First-principles data

compound & space group & functional & volume [Å³ per atom] & lab value \\
\hline
Ca$_{2}$RhGaN & P4/mmm, #123 & DFT-r2SCAN & 18.9 & - \\
Ru$_{4}$ZrGe$_{3}$ & Im-3m, #229 & DFT-HSE06 & 14.2 & - \\
Ti$_{2}$MoSn & P4/mmm, #123 & PET-OMat-S (machine-learned potential) & 17.4 & - \\
CuGaSe2 & P3m1 & r2SCAN+SOC & 22.1 & CuGaSe2 (I-42d): volume = 21.76 Å³/atom (293 K, diffraction) \\